Within LAK, ZrS3 (space group #11) is found to have a formation energy of -1.40 eV per atom. Measurements on ZrS3 (P21/m) find a formation enthalpy of -619.8 kJ/mol, or -1.606 eV/atom (powder, assessed value from Chemical Thermodynamics of Zirconium).
Within rev-vdW-DF2, PbB4O7 (space group Pmn21) is found to have a formation energy of -2.38 eV per atom. Experiment gives it a formation enthalpy of -683 kcal/mol (polycrystal, 298 K, solution calorimetry).
Within BLYP, rock salt VN (space group #225) is found to have a formation energy of -0.89 eV per atom. Measurements on it find a formation enthalpy of -218 kJ/mol (face centred cubic).
Within r2SCANh, AuCu3-type YPt3 is found to have a formation energy of -1.11 eV per atom. When YPt3 (Pm-3m) is measured, the formation enthalpy is -347.6 kJ/mol (direct synthesis calorimetry).
Within r2SCAN+rVV10, MnAl2O4 spinel (space group Fd-3m) is found to have a formation energy of -2.98 eV per atom. Experimentally, MnAl2O4 (Fd-3m) has a formation enthalpy of -501.4 kcal/mol (spinel, 298 K).
Mg3(BO3)2 (space group #58) was studied in r2SCANh, where its formation energy equals -2.90 eV per atom.
AlB2-type MnB2 was studied in r2SCANh, where its formation energy equals -0.27 eV per atom. In the lab, MnB2 (P6/mmm) shows a formation enthalpy of -94.2 kJ/mol (298 K).
Within vdW-DF3-opt2, MgB4 (space group #62) is found to have a formation energy of -0.14 eV per atom. In experiments on MgB4 (Pnma), the formation enthalpy is -25.1 kcal/mol (298 K, high-temperature equilibrium).